Computed values

Within DFT (PBE), Ga₂Al₂SbAs₃ [Cm, No. 8] is found to have a ρ of 4.445 g/cm^3, a nearest-neighbor distance averaged over all atoms of 2.511 Å, an a-axis length of 13.74 Å, a b lattice parameter of 4.150 Å, a c-axis length of 7.185 Å and a β (conventional cell) of 100.2 °.
Within DFT (PBE), Ti₃Co₃SiGe₂ [P6̄, No. 174] is found to have a ρ of 6.737 g/cm^3, a nearest-neighbor distance averaged over all atoms of 2.422 Å, an a-axis length of 6.112 Å, a c-axis length of 3.762 Å, an average distance d_avg from Ge to the 9 nearest atoms of 2.523 Å and an average distance d_avg from Si to the 9 nearest atoms of 2.493 Å.
Within r2SCAN meta-GGA, HfTi₃O₈ [I4̄2m, No. 121] is found to have a ρ of 6.132 g/cm^3, a nearest-neighbor distance averaged over all atoms of 1.899 Å, an a-axis length of 4.847 Å, a c-axis length of 10.38 Å and an average distance d_avg from Ti to the 4 nearest atoms of 1.895 Å.
Ag₃CrO₄Br [P4/nmm, No. 129] was studied in DFT-LDA, where its ρ equals 6.333 g/cm^3, its nearest-neighbor distance averaged over all atoms equals 2.009 Å, its a-axis length equals 7.189 Å, its c-axis length equals 5.271 Å and its average distance d_avg from Br to the 6 nearest atoms equals 2.667 Å.
Within DFT (PBEsol), CsHgBr₃ [P6₃/mmc, No. 194] is found to have a ρ of 5.501 g/cm^3, a nearest-neighbor distance averaged over all atoms of 3.017 Å, an a-axis length of 7.641 Å, a c-axis length of 6.844 Å and an average distance d_avg from Hg to the 6 nearest atoms of 2.816 Å.
La₈O₄Se₃S₅ [P1, No. 1] was studied in DFT (PBEsol), where its ρ equals 5.761 g/cm^3, its nearest-neighbor distance averaged over all atoms equals 2.593 Å, its a-axis length equals 7.181 Å, its b lattice parameter equals 7.304 Å, its c-axis length equals 8.726 Å and its average distance d_avg from Se to the 4 nearest atoms equals 2.986 Å.
Within DFT (PBE), Mg₃SnGe₂Si₂N₈ [P1, No. 1] is found to have a ρ of 4.309 g/cm^3, a nearest-neighbor distance averaged over all atoms of 1.883 Å, an a-axis length of 5.333 Å, a b lattice parameter of 5.478 Å, a c-axis length of 6.664 Å and an average distance d_avg from Mg to the 4 nearest atoms of 2.144 Å.
LuTaO₄ [P2/c, No. 13] was studied in DFT (PBE), where its ρ equals 9.138 g/cm^3, its nearest-neighbor distance averaged over all atoms equals 1.982 Å, its a-axis length equals 5.034 Å, its b lattice parameter equals 5.772 Å, its c-axis length equals 5.262 Å and its β (conventional cell) equals 93.50 °. Experiment gives it a = 5.237, b = 5.424, c = 5.058 Å (M'-type fergusonite, P2/a, ceramic, P2/a setting, powder XRD, on the paper's own axes). Experiment gives LuTaO4 (phase not stated) a density of 9.75 g/cm³.
Within DFT (PBEsol), YScIn₂Al₂N₆ [Pm, No. 6] is found to have a ρ of 6.177 g/cm^3, a nearest-neighbor distance averaged over all atoms of 2.179 Å, an average distance d_avg from Sc to the 6 nearest atoms of 2.242 Å and an average distance d_avg from Y to the 6 nearest atoms of 2.310 Å.
Zn4TeSe2O [P-42m] was studied in DFT (PBE), where its ρ equals 5.396 g/cm^3, its nearest-neighbor distance averaged over all atoms equals 2.266 Å, its a-axis length equals 5.562 Å, its c-axis length equals 5.600 Å, its average distance d_avg from Se to the 4 nearest atoms equals 2.502 Å and its average distance d_avg from O to the 4 nearest atoms equals 2.105 Å.
Within DFT (PBEsol), ZrTa₂C₃ [Immm, No. 71] is found to have a ρ of 11.80 g/cm^3, a nearest-neighbor distance averaged over all atoms of 2.233 Å, an a-axis length of 3.185 Å, a b lattice parameter of 4.515 Å, a c-axis length of 9.574 Å and an average distance d_avg from Ta to the 6 nearest atoms of 2.243 Å.
AlGa₂N₃ [Cmc2₁, No. 36] was studied in DFT (PBEsol), where its ρ equals 5.213 g/cm^3, its nearest-neighbor distance averaged over all atoms equals 1.908 Å, its a-axis length equals 9.474 Å, its b lattice parameter equals 5.467 Å, its c-axis length equals 5.128 Å and its average distance d_avg from Al to the 4 nearest atoms equals 1.891 Å.
Hf₂Zr₃TiC₂N₄ [Amm2, No. 38] was studied in DFT (PBE), where its ρ equals 8.802 g/cm^3, its nearest-neighbor distance averaged over all atoms equals 2.251 Å, its a-axis length equals 4.568 Å, its b lattice parameter equals 4.570 Å, its c-axis length equals 13.71 Å and its average distance d_avg from Zr to the 6 nearest atoms equals 2.296 Å.
ZnCuCo₄S₈ [F4̄3m, No. 216] was studied in DFT (PBE), where its ρ equals 4.726 g/cm^3, its nearest-neighbor distance averaged over all atoms equals 2.266 Å, its a-axis length equals 9.557 Å, its average distance d_avg from Cu to the 4 nearest atoms equals 2.296 Å and its average distance d_avg from Zn to the 4 nearest atoms equals 2.323 Å.
Within r2SCAN meta-GGA, BiSbSTe₂ [Cm, No. 8] is found to have a ρ of 6.229 g/cm^3, a nearest-neighbor distance averaged over all atoms of 2.824 Å, an a-axis length of 21.31 Å, a b lattice parameter of 4.238 Å, a c-axis length of 7.381 Å and a β (conventional cell) of 98.68 °.
InGa₂Al₂Sb₄As [Cm, No. 8] was studied in DFT (PBE), where its ρ equals 4.852 g/cm^3, its nearest-neighbor distance averaged over all atoms equals 2.634 Å, its a-axis length equals 14.56 Å, its b lattice parameter equals 4.390 Å, its c-axis length equals 10.72 Å and its β (conventional cell) equals 119.6 °.
Within DFT (PBE), Sn₇Si [P4̄3m, No. 215] is found to have a ρ of 5.183 g/cm^3, a nearest-neighbor distance averaged over all atoms of 2.753 Å, an a-axis length of 6.505 Å, an average distance d_avg from Si to the 4 nearest atoms of 2.688 Å and an average distance d_avg from Sn to the 4 nearest atoms of 2.837 Å.
CaMg₂Ni₃H₉ [P3̄m1, No. 164] was studied in DFT (PBEsol), where its ρ equals 3.970 g/cm^3, its nearest-neighbor distance averaged over all atoms equals 1.813 Å, its a-axis length equals 4.743 Å, its c-axis length equals 5.879 Å, its average distance d_avg from Ca to the 12 nearest atoms equals 2.381 Å and its average distance d_avg from Mg to the 12 nearest atoms equals 2.381 Å.
Ba₃CdGe₄Si [Cm, No. 8] was studied in DFT (PBEsol), where its ρ equals 5.820 g/cm^3, its nearest-neighbor distance averaged over all atoms equals 2.819 Å, its a-axis length equals 12.69 Å, its b lattice parameter equals 4.412 Å, its c-axis length equals 9.064 Å and its β (conventional cell) equals 108.6 °.
In₂SbP [P4̄m2, No. 115] was studied in DFT (PBE), where its ρ equals 5.082 g/cm^3, its nearest-neighbor distance averaged over all atoms equals 2.684 Å, its average distance d_avg from Sb to the 4 nearest atoms equals 2.822 Å and its average distance d_avg from P to the 4 nearest atoms equals 2.638 Å.
Lu₂VAsO₈ [I4̄m2, No. 119] was studied in DFT (PBEsol), where its ρ equals 6.636 g/cm^3, its nearest-neighbor distance averaged over all atoms equals 1.791 Å, its a-axis length equals 6.981 Å, its c-axis length equals 6.201 Å, its average distance d_avg from As to the 4 nearest atoms equals 1.696 Å and its average distance d_avg from V to the 4 nearest atoms equals 1.706 Å.
SbAs₄P₃ [R3m, No. 160] was studied in DFT (PBEsol), where its ρ equals 5.158 g/cm^3, its nearest-neighbor distance averaged over all atoms equals 2.466 Å, its a-axis length equals 7.499 Å, its c-axis length equals 10.20 Å, its average distance d_avg from P to the 3 nearest atoms equals 2.453 Å and its average distance d_avg from Sb to the 3 nearest atoms equals 2.659 Å.
Within DFT (PBE), ScNbO4 [C2/c] is found to have a ρ of 4.960 g/cm^3, a nearest-neighbor distance averaged over all atoms of 1.936 Å, an a-axis length of 6.866 Å, a b lattice parameter of 10.71 Å, a c-axis length of 4.979 Å and a β (conventional cell) of 132.4 °.
Within DFT (PBE), CsK2ScV2O8 [P-3m1] is found to have a ρ of 3.447 g/cm^3, a nearest-neighbor distance averaged over all atoms of 2.001 Å, an a-axis length of 5.867 Å, a c-axis length of 7.853 Å, an average distance d_avg from Cs to the 7 nearest atoms of 3.240 Å and an average distance d_avg from K to the 7 nearest atoms of 2.930 Å.